DFT results

rutile stannic oxide was studied in HISS (remark: without LO-TO splitting), where its ω_max(Γ) equals 815 cm⁻¹. When it is measured, the highest zone-centre phonon is 779.2 cm⁻¹ (rutile, powder, Raman).

Within HSE06 hybrid DFT, Ru4Al3Ge [P4/mmm] (on the lattice of Fe4Al3Ge) (remark: doubtful: a control may not isolate what it is meant to, or may not be quite as described; without LO-TO splitting) is found to have an ω_max(Γ) of 417 cm⁻¹.

Within r2SCAN meta-GGA, cubic TiPtSi [F-43m] (-0.5% biaxial strain in the (001) plane) (remark: without LO-TO splitting) is found to have an ω_max(Γ) of 300 cm⁻¹.

tetragonal BaMgGa3 [I-4m2] was studied in DFT (PBEsol) (remark: without LO-TO splitting), where its ω_max(Γ) equals 233 cm⁻¹.

VRh2 [Cmcm] was studied in DFT (PBEsol) (remark: without LO-TO splitting), where its ω_max(Γ) equals 249 cm⁻¹.

cubic AuCu7 [Fm-3m] was studied in PET-OMat-S (machine-learned potential) (remark: without LO-TO splitting), where its ω_max(Γ) equals 246 cm⁻¹.

MoSi2-type Ti2Pd (+0.75% biaxial strain in the (110) plane) was studied in r2SCAN meta-GGA (remark: without LO-TO splitting), where its ω_max(Γ) equals 315 cm⁻¹.

Within PET-OMat-S (machine-learned potential), rhombohedral Ga7NP3As3 [R3m] (remark: without LO-TO splitting) is found to have an ω_max(Γ) of 548 cm⁻¹.